Calculated properties

| crystal | space group | case | theory | remark | result | experiment |
|---|---|---|---|---|---|---|
| L12 Rh$_{3}$V | - | - | r2SCAN | - | calculated band gap E$_{g}$ 0.00 eV | - |
| Pd$_{2}$Ru$_{3}$Sc$_{6}$ | Immm | - | r2SCAN | - | ΔH$_{f}$ -0.68 eV per atom | - |
| Ge$_{2}$PbSi | Amm2 | +0.8% [100] uniaxial strain | PBEsol | - | near-Fermi-level density of states (DOS, window half-width ≈ 0.2 eV) 0.088 states/eV per atom; strain-induced change in total energy 0.345 meV per atom; uniaxial tensile stress (negative in compression) 0.644 GPa | - |
| wolframite-type MgMoO$_{4}$ | P2/c | - | LDA | - | cell volume per atom 10.4 Å^3/atom | MgMoO4 (C2/m): volume = 13.23 Å³/atom (293 K, diffraction) |
| Al$_{3}$Au$_{2}$GaMn$_{2}$Rh$_{4}$Ti$_{4}$ | Fmm2 | - | r2SCAN | - | cell volume per atom 14.2 Å^3/atom | - |
| FeGePrSi | Amm2 | - | PBEsol | - | total magnetic moment per atom 0.46 Bohr magnetons per atom | - |
| CoF$_{5}$Lu | C2/c | - | r2SCAN | - | ΔH$_{f}$ -3.44 eV per atom | - |
| C$_{3}$H$_{9}$Br$_{2}$IS | C2/c | - | HSE06 | without LO-TO splitting | top zone-centre optical mode 3179 cm⁻¹ | - |
| VCrP | P-62m | on the lattice of TiCrP | PBEsol+DMFT | - | highest long-lived on-site d-electron moment in the paramagnetic (PM) phase 0.307 μ_B; maximum short-time (τ = 0) d-shell moment 1.974 μ_B; effective mass enhancement 1.357 | - |
| MnFe4Al3 | P4/mmm | -2% uniaxial strain along [001] | PBEsol | - | highest spin magnetic moment among all atomic sites 1.767 μ_B; strain-induced change in total energy 3.096 meV per atom; uniaxial tensile stress (negative in compression) -4.389 GPa | - |
| NiPd2Sn4 | Cm | -4.5% biaxial strain in the (010) plane, other dimensions held | HSE06 | - | calculated band gap E$_{g}$ 0.00 eV | - |
| CCl$_{2}$F$_{2}$ | Fdd2 | external pressure of 3 GPa | HSE06+D3 | - | cell volume per atom 16.6 Å^3/atom | - |
| CaF$_{2}$ | Fm$\bar{3}$m | biaxially strained by -3% in the (110) plane | HSE03 | - | calculated direct gap E$_{g}$,dir 9.415 eV; directionally averaged hole effective mass (harmonic mean) 1.840 m_0 | unstrained CaF2 (Fm-3m): smallest direct gap = 12.1 eV (far-UV reflectance) |
| CLu$_{5}$Se$_{4}$ | I4/m | - | SevenNet-0 (machine-learned potential) | - | compression modulus 72 GPa | - |
| Ag$_{2}$LiSe$_{4}$Ta | P$\bar{4}$2m | - | PBEsol | - | directionally averaged hole effective mass (harmonic mean) 0.693 m_0; isotropic shear modulus μ (Hill approximation) 8.24 GPa; Hill-averaged Young's modulus 21.44 GPa; C$_{11}$ 52.66 GPa; C$_{12}$ 9.58 GPa | - |
| CdGaNi$_{4}$Ti$_{2}$ | P4/mmm | - | HSE06 | - | ΔH$_{f}$ -0.24 eV per atom | - |
| BrOY | R$\bar{3}$m | lattice parameters set to YOCl values | r2SCAN+D3(BJ) | - | directionally averaged hole effective mass (harmonic mean) 1.021 m_0; isotropic shear modulus μ (Hill approximation) 39.07 GPa; Hill-averaged Young's modulus 101.5 GPa; C$_{11}$ 157.1 GPa; C$_{12}$ 67.46 GPa | - |
| NbRuCoIr | F-43m | - | HSE06 | - | near-Fermi-level density of states (DOS, window half-width ≈ 0.2 eV) 0.614 states/eV per atom; spin polarization near the Fermi level 11.25 %; highest spin magnetic moment among all atomic sites 1.916 μ_B | - |
| Ba2SnGeO6 | P4/mmm | - | SevenNet-l3i5 (machine-learned potential) | - | C$_{44}$ 105.1 GPa; ν$_{VRH}$ 0.222; aggregate compressional wave velocity V$_{P}$ 6.274 km/s; transverse sound velocity v$_{t}$ of the polycrystalline aggregate 3.748 km/s; Debye temperature from elastic constants 516.1 K | - |
| AsCaMgPSr | Cmc2$_{1}$ | biaxially strained by +1.2% in the (100) plane | r2SCAN | - | cell volume per atom 26.5 Å^3/atom | - |
| InLa$_{4}$Mg$_{3}$Zn$_{4}$ | Pm | lattice parameters set to La$_{4}$Zn$_{4}$Al$_{3}$In values | PBEsol | - | near-Fermi-level density of states (DOS, window half-width ≈ 0.4 eV) 0.800 states/eV per atom | - |
| P$_{2}$Sn | Pa$\bar{3}$ | - | SevenNet-0 (machine-learned potential) | - | ΔH$_{f}$ -0.03 eV per atom | - |
| CsCl-type AlRh | - | biaxially strained by -2% in the (110) plane | PET-MAD-S 1.6 (machine-learned potential) | - | cell volume per atom 12.9 Å^3/atom | - |
| F$_{4}$La$_{2}$S$_{2}$Sr | I4/mmm | - | PBEsol | - | lattice parameter a 4.018 Å; unit cell dimension c 19.58 Å; ρ 5.311 g/cm³; average distance from each atom to its closest neighbor 2.584 Å | - |
| Cl$_{6}$InRbZn | P312 | - | r2SCAN | - | m$_{e}$* 0.74 m_0 | - |
| Ba$_{2}$Cs$_{2}$STe$_{2}$ | C2/m | - | PBEsol | - | cell volume per atom 43.5 Å^3/atom | - |
| AuTi$_{5}$ | P4/mmm | - | PBEsol | - | lowest q = 0 optical phonon frequency ν$_{opt}$ (minus sign if imaginary) 79.41 cm⁻¹ | - |
| KNbO$_{3}$ | Amm2 | external pressure of 7.5 GPa | vdW-DF2 | doubtful | directionally averaged hole effective mass (harmonic mean) 1.532 m_0 | - |
| CaInAlSe4 | I-4 | +2% biaxial strain in the (100) plane | B3PW91 | - | calculated direct gap E$_{g}$,dir 3.603 eV | - |
| Cs$_{4}$NiO$_{4}$ | C2/m | - | r2SCAN | - | total magnetic moment per atom 0.22 Bohr magnetons per atom | - |
| Cl$_{3}$InK | R$\bar{3}$ | - | r2SCAN | - | C$_{13}$ 13.17 GPa; C$_{33}$ 19.50 GPa; C$_{44}$ 5.70 GPa; ν$_{VRH}$ 0.369; aggregate compressional wave velocity V$_{P}$ 3.037 km/s; transverse sound velocity v$_{t}$ of the polycrystalline aggregate 1.384 km/s | - |
| MgO$_{4}$V$_{2}$ | I4$_{1}$/amd | external pressure of 5 GPa | BLYP | - | total magnetic moment per atom 0.00 Bohr magnetons per atom | - |